Computed values

RuPdNi2Ge4 (space group Pm), -2.25% biaxial strain in the (001) plane, other dimensions held
functional: DFT-PBE
density of states within about 0.2 eV of the Fermi level: 0.304 states/eV per atom
energy relative to the unstrained cell: 15.09 meV/atom
mean in-plane stress, positive in tension: -7.785 GPa

WHf4Si5 (space group R-3m), external pressure of 9 GPa
functional: DFT-r2SCAN
density of states within about 0.2 eV of the Fermi level: 0.228 states/eV per atom

BiAgO3 (space group R-3), +1.2% uniaxial strain parallel to [0001]
functional: DFT-PBEsol
density of states within about 0.2 eV of the Fermi level: 0.778 states/eV per atom
energy relative to the unstrained cell: 0.300 meV/atom
uniaxial stress, positive in tension: 0.572 GPa

MoPtTe4 (space group P2/m)
functional: r²SCAN+rVV10
density of states within about 0.2 eV of the Fermi level: 0.603 states/eV per atom

Ta3ZrSi4 (space group Pmm2)
functional: DFT (LDA)
density of states within about 0.2 eV of the Fermi level: 0.477 states/eV per atom

InPdLi2 (space group F-43m)
functional: DFT-r2SCAN
density of states within about 0.2 eV of the Fermi level: 0.353 states/eV per atom
mean Fermi velocity: 9.325 10⁵ m/s

WNbS4 (space group Cm), under biaxial strain of -1.2% in the (100) plane
functional: DFT-PBEsol
density of states within about 0.2 eV of the Fermi level: 0.464 states/eV per atom

L12 SiNi3
functional: DFT-PBEsol
remark: doubtful
density of states within about 0.2 eV of the Fermi level: 0.449 states/eV per atom

rutile IrO2, under biaxial strain of -1.5% in the (001) plane
functional: DFT-PBEsol
density of states within about 0.2 eV of the Fermi level: 0.459 states/eV per atom
energy relative to the unstrained cell: 7.639 meV/atom
mean in-plane stress, positive in tension: -7.549 GPa

HgNb (space group Pmma), in the unit cell of NbRh
functional: DFT-PBE
density of states within about 0.2 eV of the Fermi level: 0.758 states/eV per atom
mean Fermi velocity: 3.644 10⁵ m/s

TaMoS3Se (space group P3m1), +1.6% biaxial strain in the (0001) plane
functional: rev-vdW-DF2
density of states within about 0.2 eV of the Fermi level: 0.428 states/eV per atom
energy relative to the unstrained cell: 7.106 meV/atom
mean in-plane stress, positive in tension: 3.762 GPa

alpha-MoB2 (space group P6/mmm)
functional: rVV10
density of states within about 0.2 eV of the Fermi level: 0.502 states/eV per atom
mean Fermi velocity: 6.406 10⁵ m/s

PdPtSi2 (space group Pmc21), under biaxial strain of +2.4% in the (010) plane
functional: DFT-r2SCAN
density of states within about 0.2 eV of the Fermi level: 0.236 states/eV per atom
energy relative to the unstrained cell: 13.12 meV/atom
mean in-plane stress, positive in tension: 5.570 GPa

Pt6GeSi2 (space group P-6), -1% uniaxial strain parallel to [0001]
functional: DFT-PBEsol
density of states within about 0.2 eV of the Fermi level: 0.199 states/eV per atom
energy relative to the unstrained cell: 0.428 meV/atom
uniaxial stress, positive in tension: -0.826 GPa

VAl (space group P-6m2)
functional: DFT-PBEsol
density of states within about 0.2 eV of the Fermi level: 0.701 states/eV per atom
mean Fermi velocity: 3.636 10⁵ m/s

ReVNb2 (space group P2/m), [010] axis strained by +2%, remaining dimensions unchanged
functional: rev-vdW-DF2
density of states within about 0.2 eV of the Fermi level: 0.783 states/eV per atom
mean Fermi velocity: 4.855 10⁵ m/s

PtHfSe4 (space group P-3m1)
functional: optB88-vdW
density of states within about 0.2 eV of the Fermi level: 0.106 states/eV per atom

L12 FeNi3 (space group Pm-3m), +1% uniaxial strain parallel to [001]
functional: r²SCAN+rVV10
density of states within about 0.2 eV of the Fermi level: 0.575 states/eV per atom
mean Fermi velocity: 3.859 10⁵ m/s
spin polarisation near the Fermi level: -57.89 %
largest spin moment on one atom: 3.108 μB
experiment: unstrained FeNi3 (Cu3Au type, Pm-3m): ordered moment = 2.99 μB (for Fe, ordered state)

NiPtGeSi (space group Pmc21), under biaxial strain of -0.5% in the (001) plane
functional: DFT-PBEsol
density of states within about 0.2 eV of the Fermi level: 0.249 states/eV per atom
energy relative to the unstrained cell: 0.537 meV/atom
mean in-plane stress, positive in tension: -1.289 GPa

InCr2 (space group I4/mmm), [100]–[001] shear strain: +5.4%
functional: SCAN
density of states within about 0.2 eV of the Fermi level: 0.755 states/eV per atom
mean Fermi velocity: 3.388 10⁵ m/s

GeWO5 (space group Amm2)
functional: DFT-r2SCAN
density of states within about 0.2 eV of the Fermi level: 0.115 states/eV per atom

SnCuO2 (space group P4mm), -3% uniaxial strain parallel to [100]
functional: PW91
density of states within about 0.2 eV of the Fermi level: 0.398 states/eV per atom
mean Fermi velocity: 3.566 10⁵ m/s

ZnSn2CaSe4 (space group P4mm), external pressure of 2 GPa
functional: DFT (LDA)
density of states within about 0.2 eV of the Fermi level: 0.220 states/eV per atom

VTaCN (space group P3m1)
functional: DFT-PBEsol
density of states within about 0.2 eV of the Fermi level: 0.610 states/eV per atom
mean Fermi velocity: 3.271 10⁵ m/s

Al5NbTi2 (space group Pmm2)
functional: DFT-PBE
density of states within about 0.2 eV of the Fermi level: 0.481 states/eV per atom

SnSTe (space group P-6m2)
functional: DFT-PBE
density of states within about 0.2 eV of the Fermi level: 0.416 states/eV per atom

MnIrCoNi5 (space group Pmmm)
functional: DFT-PBEsol
remark: doubtful
density of states within about 0.2 eV of the Fermi level: 1.333 states/eV per atom

NbP (space group Fm-3m)
functional: DFT-PBEsol
density of states within about 0.2 eV of the Fermi level: 0.718 states/eV per atom
energy relative to the I41md structure: 415.4 meV/atom

CsCl-type ZnAg
functional: DFT-r2SCAN
density of states within about 0.2 eV of the Fermi level: 0.234 states/eV per atom
shear modulus (Hill average): 28.10 GPa
Young's modulus (Hill average): 77.67 GPa
elastic constant C11: 119.6 GPa
elastic constant C12: 105.1 GPa
elastic constant C44: 63.07 GPa
experiment: C11 = 101.9 GPa (ultrasonic pulse-echo data of Matsuo 1980), C44 = 54.8 GPa (ultrasonic pulse-echo data of Matsuo 1980)

CrWCN (space group I-4m2)
functional: LAK
density of states within about 0.2 eV of the Fermi level: 0.419 states/eV per atom
spin polarisation near the Fermi level: 13.04 %
largest spin moment on one atom: 2.694 μB

SiGe (space group I-4m2), on the lattice of SiSn
functional: DFT-PBEsol
density of states within about 0.2 eV of the Fermi level: 0.461 states/eV per atom

B1-MoN (space group Fm-3m)
functional: DFT-PBE
density of states within about 0.2 eV of the Fermi level: 0.856 states/eV per atom